## normal spinel Fe₂ZnO₄
r²SCAN+U results
average volume per atom: 10.8 Å³ per atom
measured: volume 10.74 Å³/atom (diffraction)

## Ga₂CaSe₄ (Cccm)
r²SCAN+rVV10 results
magnetization M: 0.00 μ_B/atom

## MgSiO₄H₂ (Pm)
DD-r²SCANH results
lowest direct band-to-band transition energy minus band gap in DD-r2SCANH: 0.00 eV

## YPt (Pm-3m)
DFT-PBE results
E_f: -1.19 eV per atom
measured: YPt (phase not stated): formation enthalpy -208 kJ/mol (298 K, high temperature calorimetry)

## V₂KCsF₆ (P6₃/mmc)
r²SCAN+U results
volumetric mass density: 4.05 g/cm^3
signed distance to the hull of all other phases (positive above): 40 meV/atom

## alumotantite (TaAlO₄)
DFT-r2SCAN results
magnetization M: 0.00 μ_B/atom

## CrAgP₂S₆ (P2/c)
r²SCAN+rVV10 results
magnetization M: 0.00 μ_B/atom

## CoLiN (P2₁/c)
r²SCAN+rVV10 results
volumetric mass density: 4.34 g/cm^3
signed distance to the hull of all other phases (positive above): 15 meV/atom
E_coh per atom: 4.08 eV per atom

## Ba2SrTi3O9 (Cmm2)
DFT-r2SCAN results
calculated energy gap: 2.24 eV

## ZnRh₂Mn (Fm3̄m)
DFT-r2SCAN results
highest magnetic moment on any atom: 3.74 Bohr magnetons
saturation magnetisation μ_0M_s: 0.00 T
absolute spin polarisation at the Fermi level: 0.0 %
energetic preference for ferromagnetism over the lowest-lying alternative ordering: -158 meV per magnetic atom

## Mn₃NiAc₄O₁₂ (R3̄)
DFT-HSE06 results
E_f: -2.72 eV per atom

## FeCr3S6 (P-1)
DFT-r2SCAN results
volumetric mass density: 3.71 g/cm^3
signed distance to the hull of all other phases (positive above): 44 meV/atom
E_coh per atom: 4.17 eV per atom

## TaKF₆ (R3̄)
r²SCAN0 results
E_f: -3.58 eV per atom

## CuLuRaSe₃ (Cmcm)
DFT-r2SCAN results
volumetric mass density: 7.44 g/cm^3
signed distance to the hull of all other phases (positive above): -55 meV/atom
E_coh per atom: 4.64 eV per atom

## AlGaCo₂ (P4/mmm)
DFT-r2SCAN results
average volume per atom: 11.5 Å³ per atom

## AlB₂AsO₆ (C2)
DFT-r2SCAN results
incompressibility: 36 GPa

## DyLuS3 (R3), gap: HSE06, wavelength: 589, thickness: 500
PBE with independent particles and HSE06's gap, at long wavelengths results
static refractive index in the independent-particle approximation: 2.41
IPA birefringence Δn(0) in the static limit: 0.060

## KAg3HfS4 (P-43m)
DFT-r2SCAN results
E_f: -0.92 eV per atom

## AlY (Cmcm)
DFT-PBE results
saturation magnetisation μ_0M_s: 0.05 T
absolute spin polarisation at the Fermi level: 17 %
energetic preference for ferromagnetism over the lowest-lying alternative ordering: 1 meV per magnetic atom

## MgPbO₃ (R3̄)
r²SCANh results
E_f: -1.75 eV per atom

## IBrCl₂ (C2/m)
r²SCAN+D4 results
average volume per atom: 32.3 Å³ per atom

## HgBaSe₂ (Amm2)
r²SCAN+rVV10 results
average volume per atom: 31.1 Å³ per atom
measured: HgBaSe2 (Pmc21): volume 30.76 Å³/atom (153 K, diffraction)

## Ir₄CaB₄ (P4₂/n)
DFT-r2SCAN results
calculated energy gap: 0.00 eV

## NiSr₂PoO₆ (I4/m)
r²SCAN+U results
magnetization M: 0.00 μ_B/atom

## CoF₃ (Imma)
r²SCAN+U results
highest magnetic moment on any atom: 3.13 Bohr magnetons
saturation magnetisation μ_0M_s: 0.00 T
energetic preference for ferromagnetism over the lowest-lying alternative ordering: -150 meV per magnetic atom
measured: CoF3 (R-3c): ordered moment 4.4 μB (for Co, 4.2 K)

## NiAs-type BaO
DFT-HSE06 results
calculated energy gap: 3.80 eV
measured: BaO (rocksalt, Fm-3m): band gap 4.0 eV

## CaGdCu2Ge2 (P-3m1)
DFT-r2SCAN results
signed distance to the hull of all other phases (positive above): 0 meV/atom
E_coh per atom: 4.23 eV per atom
electronic DOS g(EF): 0.37 per eV per atom

## PtNiCo₄ (C2)
DFT-r2SCAN results
highest magnetic moment on any atom: 2.05 Bohr magnetons
saturation magnetisation μ_0M_s: 1.44 T
absolute spin polarisation at the Fermi level: 71 %
energetic preference for ferromagnetism over the lowest-lying alternative ordering: 111.9 meV per magnetic atom

## HgBrCl (Pnma)
DFT-HSE06 results
calculated energy gap: 3.50 eV

## NiKPS₄ (I4/mcm)
DFT-HSE06 results
calculated energy gap: 2.84 eV

## CrNaSe₂ (R3̄m)
DFT-r2SCAN results
calculated minimum direct band gap: 1.48 eV

## Rh₃Pa₃Sb₄ (I4̄3d)
r²SCAN+rVV10 results
volumetric mass density: 11.28 g/cm^3
signed distance to the hull of all other phases (positive above): -145 meV/atom
E_coh per atom: 5.86 eV per atom